{"compound": "K2SbCl6", "space_group": "P-1, No. 2", "method": "HSEsol", "volume per atom [Å^3/atom]": 30.0}
{"compound": "K2Si2S5", "space_group": "R3, No. 146", "method": "r2SCAN+rVV10", "volume per atom [Å^3/atom]": 28.1}
{"compound": "Ba2SnTe4", "space_group": "I-42m, No. 121", "method": "DFT-r2SCAN", "volume per atom [Å^3/atom]": 41.5}
{"compound": "Cs3SF", "space_group": "Pnma, No. 62", "method": "DFT-PBE", "volume per atom [Å^3/atom]": 37.9}
{"compound": "TeOF2", "space_group": "P21", "method": "DFT-r2SCAN", "volume per atom [Å^3/atom]": 15.3, "measured": "volume 15.07 Å³/atom (diffraction)"}
{"compound": "LaMnGa3", "space_group": "I-4m2, No. 119", "method": "DFT-r2SCAN", "volume per atom [Å^3/atom]": 20.0}
{"compound": "Sr4HgSn2", "space_group": "R-3m", "method": "DFT-PBE", "volume per atom [Å^3/atom]": 37.6}
{"compound": "Lu2Sc3Cu5Ge5", "space_group": "R3m, No. 160", "method": "DFT-r2SCAN", "volume per atom [Å^3/atom]": 17.1}